Pt-Cu-Al compound Pt₂CuAl (I4̄m2, tetragonal) by EAM (force field) -> V/N 14.0 Å³ per atom
tetragonal tungsten disilicide (I4/mmm, tetragonal), uniaxial strain ∥ [001]: -2% by PET-OMat-S (machine-learned potential) -> V/N 13.5 Å³ per atom; vs measured: unstrained WSi2 (I4/mmm): volume 13.48 Å³/atom (diffraction)
Zr₄CP₄ (I4/mmm, tetragonal) by SevenNet-0 (machine-learned potential) -> V/N 24.7 Å³ per atom
Mn-Cu-Cd compound MnCuCd₂ (P4/mmm, tetragonal), (001)-plane biaxial strain: -1.2% by MACE-MPA-0 (machine-learned potential) -> V/N 17.1 Å³ per atom
ordered CuSe₀.₅Te₀.₅ (P6̄m2, hexagonal) by GGA-PBE -> V/N 19.1 Å³ per atom
ordered Zr₀.₅Ti₀.₅VN₂ (P2/m, monoclinic), (001)-plane biaxial strain: +1.2% by r²SCAN (remark: doubtful) -> V/N 9.9 Å³ per atom
ordered W₀.₅Mo₀.₅N (Pmc2₁, orthorhombic), (100)-plane biaxial strain: -3% by SevenNet-l3i5 (machine-learned potential) -> V/N 10.1 Å³ per atom
lead lanthanum hafnium oxide (PbLa₂HfO₆) (P2₁/c, monoclinic) by MACE-MPA-0 (machine-learned potential) -> V/N 16.0 Å³ per atom
In2GaAlP4 (R3m) by GGA-PBEsol -> V/N 22.8 Å³ per atom
Mg4ZrN4 (P-43m), +0.5% biaxial strain in the (001) plane by GGA-PBE -> V/N 13.5 Å³ per atom
B2 ruthenium aluminide (Pm3̄m, cubic) by PET-OMAD-S (machine-learned potential) -> V/N 13.2 Å³ per atom; vs measured: volume 13.39 Å³/atom (diffraction)
HfZrSi2O8 (I-4m2), -3% biaxial strain in the (001) plane by optB88-vdW -> V/N 10.5 Å³ per atom
yttrium indium aluminum nitride (YInAl₂N₄) (Pmmm, orthorhombic), under 2.5 GPa pressure by GGA-PBEsol -> V/N 11.2 Å³ per atom
Ti-Sn compound Ti₂Sn (P6₃/mmc, hexagonal), (0001)-plane biaxial strain: +0.5% by GGA-PBEsol -> V/N 17.8 Å³ per atom; vs measured: unstrained Ti2Sn (P63/mmc): volume 17.81 Å³/atom (diffraction)
orthorhombic Ca₃Mn₂O₇ (Cmc2₁, orthorhombic), uniaxial strain ∥ [001]: +1.5% by r²SCAN -> V/N 11.2 Å³ per atom; vs measured: unstrained Ca3Mn2O7 (Cmc21): volume 11.10 Å³/atom (298 K, diffraction)
Ge₃Si₂C₃ (Pm, monoclinic) by PET-MAD-S 1.6 (machine-learned potential) -> V/N 13.7 Å³ per atom
lithium bismuthide (Li₃Bi) (P6₃/mmc, hexagonal) by PBEsol+D3(BJ) -> V/N 19.3 Å³ per atom
ordered Mg₀.₇₅Cd₀.₁₂₅Zn₀.₁₂₅Se (Cmmm, orthorhombic), (100)-plane biaxial strain: +0.5% by LDA -> V/N 19.8 Å³ per atom
ordered YSc₀.₅In₀.₅N₂ (C2/m, monoclinic) by GGA-PBEsol -> V/N 13.1 Å³ per atom
Ti3Pt3GeSi2 (P-62m), -1% biaxial strain in the (0001) plane by r²SCAN -> V/N 15.0 Å³ per atom
Zr2S3Se (P3m1) by vdW-DF-C09 -> V/N 22.8 Å³ per atom
ordered Ta₀.₂Nb₀.₈P (C2/m, monoclinic) by PET-OMat-S (machine-learned potential) -> V/N 16.6 Å³ per atom
Bi3InS3Se3 (R3m) by PBE+D3(BJ) -> V/N 26.0 Å³ per atom
Mg-Li-Au compound Mg₃Li₂Au (P3̄m1, trigonal), (101̄0)-plane biaxial strain: +1.5% by RPBE -> V/N 19.4 Å³ per atom
Fe-Co-Pd compound FeCo₂Pd (P4mm, tetragonal) by GGA-PBE -> V/N 12.4 Å³ per atom
Ga₅AlAs₅Sb (P3m1, trigonal) by optB88-vdW -> V/N 25.1 Å³ per atom
Ti-Ta-Co-Pt compound Ti₂TaCo₆Pt₃ (Pmm2, orthorhombic) by r²SCAN -> V/N 12.7 Å³ per atom
NbTiSiGe (Pmmm, orthorhombic), under 10 GPa pressure by PET-MAD-S 1.6 (machine-learned potential) -> V/N 14.7 Å³ per atom
cuprite-type silver oxide, (001)-plane biaxial strain: -1.6% by MACE-MPA-0+D3(BJ) (machine-learned potential) -> V/N 18.0 Å³ per atom; vs measured: unstrained Ag2O (Pn-3m): volume 17.50 Å³/atom (diffraction)
T1-phase sodium niobate, (001)-plane biaxial strain: -1.5% by PET-MAD-S 1.6 (machine-learned potential) -> V/N 11.5 Å³ per atom; vs measured: unstrained NaNbO3 (Pbcm): volume 11.88 Å³/atom (diffraction)
HfZrO4 (Pmmn), -3% biaxial strain in the (001) plane by GGA-PBEsol -> V/N 10.5 Å³ per atom
gold cadmium tin telluride (Au₂CdSnTe₄) (I4̄2m, tetragonal), under 1 GPa pressure by PET-OMAD-S (machine-learned potential) -> V/N 32.0 Å³ per atom